Simulation summary

We ran PET-OMat-S (machine-learned potential) on Mo9Ta2 in C2/m, #12 and found that its volume is 16.2 Å³/atom.
We ran rVV10 on monoclinic benzene (C6H6) (under biaxial strain of +1.5% in the (001) plane) and found that its volume is 9.3 Å³/atom. In the lab, unstrained C6H6 (P21/c) shows a volume of 8.37 Å³/atom (120 K, diffraction).
When Bi2In2Au5Co in P3m1, #156 (at 0.5 GPa) is calculated with PBEsol, the volume is 21.1 Å³/atom.
When Al2CuPt in Cmme, #67 is calculated with r2SCAN+rVV10, the volume is 13.6 Å³/atom.
When Sn2Si4C5Ge in Pmm2, #25 (at 10 GPa) is calculated with HISS, the volume is 12.6 Å³/atom.
When V7Rh in I4/mmm (-3% biaxial strain in the (001) plane) is calculated with PBEsol, the volume is 12.5 Å³/atom.
We ran r2SCAN on Ni4PdCoPt2Si4 in Pmm2, #25 and found that its volume is 12.2 Å³/atom.
When MnSr3N3 in Cmcm, #63 is calculated with N12, the volume is 17.5 Å³/atom.
When iron antimonate in I4_1md, #109 (under biaxial strain of -2.4% in the (001) plane) is calculated with HSE06, the volume is 10.7 Å³/atom.
When NbScSr2O6 in P4/mcc, #124 is calculated with SevenNet-l3i5 (machine-learned potential), the volume is 13.6 Å³/atom.
We ran SevenNet-0 (machine-learned potential) on Cs3H2F in Cmcm, #63 and found that its volume is 32.2 Å³/atom.
When ScCdMgN in Pm, #6 (ordered, space group Pm, 33% unlike pairs) is calculated with PBEsol, the volume is 17.7 Å³/atom.